According to PBEsol, ScHf₃N₄Te₂ (P3̄m1) has an enthalpy of formation of -1.53 eV per atom.
According to r²SCAN, Mn₃PtB₄ (Pmmm) has an enthalpy of formation of -0.41 eV per atom.
At the r²SCAN level, ScFeSi₂ (Pbam) shows an enthalpy of formation of -0.56 eV per atom.
At the r²SCAN level, FeCo3Ga2 (P4/mmm) shows an enthalpy of formation of -0.20 eV per atom.
At the HSE06+D3 level, Bi₂Se₃ (R3̄m) shows an enthalpy of formation of -0.42 eV per atom. In experiments on Bi2Se3 (R-3m), the formation enthalpy is -139 kJ/mol (at 298 K, by electromotive force measurements).
At the r2SCAN+U level, Ni₁₈Rh₂O₂₁ (C2/m) shows an enthalpy of formation of -1.17 eV per atom.
According to r²SCAN, Ca₃MgS₄ (R3̄m) has an enthalpy of formation of -2.25 eV per atom.
According to r2SCAN+U, Mg13Mn14O42 (R-3) has an enthalpy of formation of -2.30 eV per atom.
At the r²SCAN level, Ba₂AgHfAsO₃ (P4/nmm) shows an enthalpy of formation of -2.49 eV per atom.
At the PBEsol level, NaNi17CuIn36Sn5 (P1) shows an enthalpy of formation of -0.16 eV per atom.
According to r2SCAN+rVV10, Sr4Ta6O19 (I23) has an enthalpy of formation of -3.26 eV per atom.
At the r²SCAN level, CsLuW₂O₈ (P3̄m1) shows an enthalpy of formation of -2.73 eV per atom.
At the r²SCAN level, PdAu2 (P-3m1) shows an enthalpy of formation of -0.06 eV per atom.
According to r²SCAN, Cd₃SnSF₆ (R3m) has an enthalpy of formation of -2.10 eV per atom.
At the r2SCAN+rVV10 level, Ba₃InS₄Cl (I4/mcm) shows an enthalpy of formation of -2.14 eV per atom.
According to HSE06, Ti₁₆Ge₈O₄₇Se (Pm) has an enthalpy of formation of -2.60 eV per atom.
At the HSE06 level, ScCrO3 (R-3) shows an enthalpy of formation of -3.00 eV per atom.
According to r2SCAN+rVV10, AgGa₆Br₆Cl₅ (P1) has an enthalpy of formation of -0.89 eV per atom.
According to r²SCAN, BeHfN₂ (P3m1) has an enthalpy of formation of -1.45 eV per atom.
According to r²SCAN, Ta₂WRe₄Al (I4/mmm) has an enthalpy of formation of -0.33 eV per atom.
At the HSE06 level, Y₂WO₆ (P2₁2₁2₁) shows an enthalpy of formation of -3.13 eV per atom. Measurements on Y2WO6 (P2/c) find a formation enthalpy of -2929 kJ/mol.
At the r²SCAN level, YPd₂ (Fd3̄m) shows an enthalpy of formation of -0.81 eV per atom.
According to r²SCAN, stage-1 CsC₈ has an enthalpy of formation of -0.08 eV per atom. Measurements on CsC8 (phase not stated) find a formation enthalpy of -83.2 kJ/mol, or -0.0958 eV/atom.
According to r²SCAN, Hf₄Zr₃SbO₁₆ (P1) has an enthalpy of formation of -3.43 eV per atom.